{"formula": "ordered NiSi0.5Ge0.5", "sg": "Fm-3m", "case": "pressurized to 4 GPa", "xc": "DFT (r2SCAN)", "volume [Å³/atom]": 11.5}
{"formula": "CrTa2Se4", "sg": "C2/m", "xc": "PET-OMat-S (machine-learned potential)", "volume [Å³/atom]": 19.7}
{"formula": "MnAu9Cu2", "sg": "P4/mmm", "xc": "DFT (PBEsol)", "volume [Å³/atom]": 15.9}
{"formula": "YbMn2Sn2", "sg": "I4/mmm", "xc": "DFT (r2SCAN)", "remark": "not the ground state; doubtful", "volume [Å³/atom]": 23.4}
{"formula": "Fe6Cu3PdNi2", "sg": "P4/mmm", "xc": "DFT (PBEsol)", "volume [Å³/atom]": 11.5}
{"formula": "Zn3SSeTe", "sg": "Imm2", "xc": "DFT (r2SCAN)", "volume [Å³/atom]": 23.4}
{"formula": "Ga8N7Sb", "sg": "I-42m", "xc": "GFN1-xTB (tight binding)", "volume [Å³/atom]": 14.5}
{"formula": "CaLaNi2Pb2", "sg": "P-3m1", "xc": "hybrid DFT (HSE06)", "volume [Å³/atom]": 22.9}
{"formula": "orthorhombic La2CuO4", "case": "+1.5% isotropic strain within the (001) plane", "xc": "SevenNet-l3i5 (machine-learned potential)", "volume [Å³/atom]": 14.1, "measured": "unstrained La2CuO4 (Cmce): volume 13.58 Å³/atom (diffraction)"}
{"formula": "HfPt2Se4Te2", "sg": "Cm", "case": "+1% isotropic strain within the (001) plane", "xc": "r2SCAN+D3(BJ)", "volume [Å³/atom]": 24.6}
{"formula": "D0a TaNi3", "case": "uniaxially strained by -2% along [100]", "xc": "SevenNet-l3i5 (machine-learned potential)", "volume [Å³/atom]": 12.2, "measured": "unstrained TaNi3 (Pmmn): volume 12.34 Å³/atom (diffraction)"}
{"formula": "K2BaIrO4", "sg": "I-4m2", "xc": "DFT (PBEsol)", "volume [Å³/atom]": 17.2}
{"formula": "TaNb10", "sg": "C2/m", "case": "+1.5% biaxial strain in the (001) plane", "xc": "DFT (r2SCAN)", "volume [Å³/atom]": 18.1}
{"formula": "ReNiSn", "sg": "F-43m", "xc": "MS-PBEl", "volume [Å³/atom]": 16.8}
{"formula": "BeGa2SiN4", "sg": "I-42m", "xc": "PET-OMat-S (machine-learned potential)", "volume [Å³/atom]": 10.1}
{"formula": "BaMgAgGa", "sg": "R3m", "case": "pressurized to 1.5 GPa", "xc": "DFT (r2SCAN)", "volume [Å³/atom]": 27.3}
{"formula": "NaAuH2S2", "sg": "Pm", "xc": "DFT (PBEsol)", "volume [Å³/atom]": 16.7}
{"formula": "HfMn2Cu3", "sg": "P4/mmm", "xc": "DFT (r2SCAN)", "remark": "doubtful", "volume [Å³/atom]": 14.5}
{"formula": "Cr2W5", "sg": "C2/m", "case": "-1.2% isotropic strain within the (010) plane", "xc": "DFT (PBEsol)", "volume [Å³/atom]": 14.3}
{"formula": "Ta4Pd", "sg": "I4/m", "xc": "BEEF-vdW", "volume [Å³/atom]": 17.8}
{"formula": "Mn3Fe2Co2", "sg": "R3m", "case": "-0.5% isotropic strain within the (0001) plane", "xc": "MEAM (force field)", "volume [Å³/atom]": 11.7}
{"formula": "Ge8SiC7", "sg": "P3m1", "case": "+0.8% isotropic strain within the (0001) plane", "xc": "r2SCAN+rVV10", "volume [Å³/atom]": 13.8}
{"formula": "CuMoF6", "sg": "P6_3/mmc", "xc": "DFT (r2SCAN)", "volume [Å³/atom]": 14.2}
{"formula": "V4GaS8", "sg": "F-43m", "case": "+1.5% biaxial strain in the (001) plane", "xc": "DFT (PBEsol)", "volume [Å³/atom]": 16.8, "measured": "unstrained V4GaS8 (F-43m): volume 17.34 Å³/atom (diffraction)"}